Relaxed structures from a DFT study of Co on W's site in WS2 (P63/mmc)

They can include metastable forms and reference structures, such as a clean host or a free molecule. Learned potentials proposed many of the starting structures, and made any amorphous part.

A periodic cell (CoS36W17, charge -1, net moment 4 μB), relaxed in HSE06:
54
Lattice="9.5115 0 0 4.7557 8.2372 0 0 0 12.4942" pbc="T T T"
S 1.609 0.87 1.596
S 4.756 0.897 1.573
S 7.912 0.891 1.595
S 3.15 3.635 1.587
S 6.353 3.639 1.587
S 9.496 3.704 1.592
S 4.754 6.391 1.581
S 7.935 6.408 1.558
S 11.094 6.401 1.572
W 3.173 1.782 3.124
W 6.322 1.793 3.124
Co 9.514 1.816 3.12
W 4.748 4.551 3.124
W 7.92 4.615 3.124
W 11.075 4.587 3.124
W 6.361 7.272 3.124
W 9.506 7.308 3.124
W 12.667 7.286 3.123
S 1.611 0.867 4.652
S 4.756 0.896 4.675
S 7.912 0.889 4.651
S 3.15 3.634 4.661
S 6.354 3.638 4.66
S 9.496 3.702 4.653
S 4.754 6.391 4.667
S 7.936 6.407 4.689
S 11.094 6.4 4.674
S 3.169 1.816 7.821
S 6.34 1.815 7.821
S 9.51 1.817 7.821
S 4.754 4.561 7.822
S 7.925 4.562 7.822
S 11.095 4.561 7.821
S 6.339 7.308 7.822
S 9.511 7.309 7.822
S 12.68 7.309 7.821
W 1.588 0.905 9.371
W 4.759 0.906 9.371
W 7.93 0.905 9.371
W 3.172 3.65 9.371
W 6.344 3.65 9.371
W 9.514 3.65 9.371
W 4.758 6.397 9.371
W 7.929 6.396 9.371
W 11.101 6.396 9.371
S 3.169 1.815 10.921
S 6.34 1.815 10.921
S 9.51 1.816 10.921
S 4.754 4.561 10.919
S 7.925 4.561 10.92
S 11.095 4.561 10.92
S 6.339 7.308 10.92
S 9.511 7.308 10.919
S 12.681 7.308 10.921

A periodic cell (CoS36W17, charge +1, net moment 2 μB), relaxed in DD-RSH-CAM with forces of up to 0.21 eV/Å left:
54
Lattice="9.5115 0 0 4.7557 8.2372 0 0 0 12.4942" pbc="T T T"
S 9.499 3.785 1.549
S 7.945 6.438 1.531
S 1.644 0.876 1.562
S 4.783 0.909 1.556
S 7.934 0.913 1.58
S 3.143 3.638 1.581
S 6.381 3.651 1.58
S 4.764 6.383 1.563
S 11.111 6.432 1.556
W 3.192 1.764 3.113
W 6.34 1.792 3.122
Co 9.559 1.861 3.114
W 4.758 4.549 3.115
W 11.073 4.628 3.111
W 7.931 4.67 3.116
W 6.367 7.27 3.112
W 9.523 7.334 3.115
W 12.687 7.296 3.11
S 7.935 0.913 4.65
S 3.139 3.641 4.644
S 1.639 0.877 4.661
S 4.777 0.907 4.677
S 6.381 3.654 4.654
S 9.502 3.782 4.678
S 4.761 6.383 4.662
S 7.945 6.439 4.698
S 11.112 6.43 4.669
S 3.167 1.821 7.813
S 6.337 1.82 7.813
S 9.508 1.823 7.812
S 4.751 4.567 7.814
S 7.922 4.568 7.812
S 11.091 4.567 7.811
S 6.336 7.314 7.813
S 9.506 7.316 7.814
S 12.679 7.316 7.812
W 1.586 0.913 9.361
W 4.757 0.913 9.363
W 7.928 0.913 9.361
W 3.17 3.657 9.361
W 6.343 3.657 9.36
W 9.512 3.659 9.36
W 4.756 6.405 9.361
W 7.926 6.404 9.36
W 11.098 6.404 9.359
S 3.164 1.823 10.91
S 6.338 1.823 10.91
S 9.507 1.825 10.909
S 4.75 4.568 10.908
S 7.921 4.57 10.908
S 11.092 4.571 10.908
S 6.336 7.315 10.909
S 9.507 7.313 10.908
S 12.676 7.315 10.908

A periodic cell (CoS36W17, net moment 3 μB), relaxed in DD-RSH-CAM with forces of up to 0.22 eV/Å left:
54
Lattice="9.5115 0 0 4.7557 8.2372 0 0 0 12.4942" pbc="T T T"
S 7.928 6.418 1.528
S 1.637 0.847 1.572
S 4.771 0.889 1.568
S 7.94 0.893 1.598
S 3.107 3.609 1.596
S 6.358 3.635 1.587
S 9.495 3.785 1.56
S 4.75 6.357 1.574
S 11.101 6.424 1.564
W 3.177 1.732 3.123
W 6.334 1.781 3.124
Co 9.531 1.866 3.126
W 4.733 4.526 3.124
W 11.043 4.628 3.122
W 7.895 4.661 3.124
W 6.35 7.221 3.123
W 9.505 7.311 3.123
W 12.683 7.275 3.124
S 7.941 0.89 4.65
S 3.107 3.608 4.65
S 1.637 0.847 4.673
S 4.771 0.888 4.679
S 6.358 3.635 4.66
S 9.495 3.781 4.686
S 4.751 6.356 4.673
S 7.929 6.418 4.718
S 11.101 6.422 4.683
S 3.168 1.814 7.82
S 6.34 1.814 7.821
S 9.51 1.816 7.82
S 4.752 4.558 7.822
S 7.923 4.56 7.822
S 11.094 4.561 7.82
S 6.338 7.307 7.822
S 9.51 7.308 7.822
S 12.681 7.307 7.821
W 1.588 0.904 9.371
W 4.758 0.905 9.371
W 7.93 0.905 9.371
W 3.172 3.648 9.371
W 6.343 3.648 9.371
W 9.514 3.65 9.37
W 4.758 6.394 9.371
W 7.928 6.396 9.371
W 11.101 6.395 9.37
S 3.168 1.814 10.922
S 6.34 1.814 10.922
S 9.51 1.816 10.921
S 4.752 4.558 10.92
S 7.923 4.56 10.919
S 11.095 4.561 10.921
S 6.338 7.306 10.92
S 9.511 7.307 10.919
S 12.68 7.306 10.921

A periodic cell (CoS36W17, charge -1), relaxed in DD-RSH-CAM with forces of up to 0.14 eV/Å left:
54
Lattice="9.5115 0 0 4.7557 8.2372 0 0 0 12.4942" pbc="T T T"
S 1.71 0.803 1.469
S 7.928 0.904 1.523
S 4.796 0.891 1.564
S 3.087 3.65 1.622
S 6.324 3.686 1.597
S 7.963 6.319 1.594
S 4.733 6.365 1.556
S 11.075 6.356 1.593
S 9.476 3.469 1.853
Co 9.613 1.357 2.867
W 3.191 1.779 3.097
W 6.319 1.88 3.111
W 4.714 4.562 3.137
W 6.368 7.279 3.073
W 9.522 7.305 3.136
W 12.672 7.314 3.091
W 7.868 4.571 3.234
W 11.022 4.599 3.233
S 1.574 0.908 4.538
S 8.085 1.041 4.492
S 4.745 6.429 4.644
S 4.782 0.908 4.66
S 3.132 3.618 4.689
S 6.271 3.654 4.718
S 7.899 6.458 4.7
S 11.127 6.481 4.699
S 9.473 3.857 4.849
S 3.166 1.822 7.82
S 6.34 1.823 7.82
S 9.509 1.823 7.82
S 4.75 4.571 7.82
S 7.92 4.57 7.819
S 11.093 4.571 7.817
S 6.336 7.318 7.822
S 9.509 7.316 7.82
S 12.679 7.319 7.82
W 1.586 0.913 9.374
W 4.758 0.913 9.371
W 7.929 0.915 9.373
W 3.169 3.659 9.37
W 6.342 3.659 9.371
W 9.512 3.66 9.367
W 4.756 6.405 9.371
W 7.927 6.403 9.37
W 11.098 6.404 9.37
S 3.169 1.826 10.921
S 6.338 1.825 10.921
S 9.509 1.827 10.923
S 4.749 4.569 10.921
S 7.925 4.568 10.921
S 11.09 4.568 10.922
S 6.338 7.312 10.921
S 9.509 7.314 10.921
S 12.678 7.315 10.922

A periodic cell (CoS36W17, charge -1, net moment 2 μB), relaxed in DD-RSH-CAM with forces of up to 0.15 eV/Å left:
54
Lattice="9.5115 0 0 4.7557 8.2372 0 0 0 12.4942" pbc="T T T"
S 7.945 6.397 1.542
S 1.663 0.829 1.565
S 4.767 0.895 1.571
S 7.91 0.888 1.6
S 3.139 3.633 1.59
S 6.327 3.649 1.577
S 9.487 3.733 1.564
S 4.747 6.414 1.594
S 11.085 6.406 1.561
W 3.193 1.773 3.123
W 6.305 1.822 3.126
Co 9.585 1.833 3.107
W 4.737 4.561 3.124
W 7.891 4.61 3.118
W 11.057 4.606 3.119
W 6.402 7.25 3.127
W 9.507 7.3 3.123
W 12.633 7.286 3.128
S 1.67 0.825 4.687
S 4.765 0.894 4.678
S 7.906 0.888 4.657
S 3.135 3.632 4.654
S 6.332 3.651 4.668
S 9.488 3.714 4.659
S 4.748 6.41 4.66
S 7.949 6.388 4.703
S 11.081 6.399 4.687
S 3.168 1.815 7.821
S 6.339 1.815 7.82
S 9.509 1.816 7.82
S 4.751 4.561 7.822
S 7.923 4.56 7.822
S 11.093 4.561 7.821
S 6.337 7.307 7.822
S 9.509 7.308 7.822
S 12.678 7.309 7.819
W 1.587 0.904 9.372
W 4.758 0.906 9.372
W 7.929 0.905 9.371
W 3.171 3.649 9.372
W 6.342 3.649 9.372
W 9.513 3.65 9.372
W 4.756 6.396 9.371
W 7.927 6.395 9.371
W 11.1 6.395 9.371
S 3.167 1.814 10.923
S 6.339 1.814 10.923
S 9.509 1.815 10.923
S 4.751 4.561 10.921
S 7.923 4.56 10.921
S 11.094 4.561 10.922
S 6.337 7.306 10.921
S 9.51 7.307 10.921
S 12.679 7.308 10.922

A periodic cell (CoS36W17, charge -2, atomic moments summing to 4.5 μB), relaxed in r2SCAN+rVV10 with forces of up to 0.25 eV/Å left:
54
Lattice="9.5115 0 0 4.7557 8.2372 0 0 0 12.4942" pbc="T T T"
S 1.602 0.885 1.578
S 4.76 0.895 1.552
S 7.921 0.898 1.582
S 3.153 3.637 1.575
S 6.342 3.647 1.572
S 9.506 3.68 1.57
S 4.756 6.393 1.574
S 7.928 6.398 1.563
S 11.094 6.404 1.553
W 3.19 1.79 3.125
W 6.311 1.806 3.124
Co 9.513 1.817 3.125
W 4.748 4.556 3.124
W 7.923 4.586 3.123
W 11.083 4.591 3.123
W 6.358 7.29 3.126
W 9.513 7.309 3.124
W 12.66 7.285 3.126
S 1.605 0.882 4.677
S 4.762 0.894 4.697
S 7.921 0.896 4.668
S 3.153 3.638 4.673
S 6.343 3.647 4.674
S 9.506 3.675 4.674
S 4.755 6.391 4.677
S 7.93 6.395 4.687
S 11.093 6.402 4.695
S 3.168 1.815 7.806
S 6.34 1.815 7.807
S 9.51 1.817 7.807
S 4.754 4.561 7.808
S 7.925 4.56 7.808
S 11.094 4.561 7.806
S 6.338 7.308 7.808
S 9.509 7.308 7.808
S 12.68 7.309 7.806
W 1.587 0.904 9.369
W 4.758 0.905 9.37
W 7.929 0.904 9.37
W 3.172 3.649 9.37
W 6.343 3.648 9.37
W 9.514 3.65 9.371
W 4.757 6.396 9.37
W 7.927 6.395 9.37
W 11.1 6.395 9.369
S 3.168 1.815 10.932
S 6.341 1.814 10.934
S 9.51 1.815 10.933
S 4.754 4.56 10.932
S 7.924 4.56 10.932
S 11.095 4.561 10.933
S 6.339 7.307 10.931
S 9.511 7.307 10.931
S 12.68 7.308 10.933
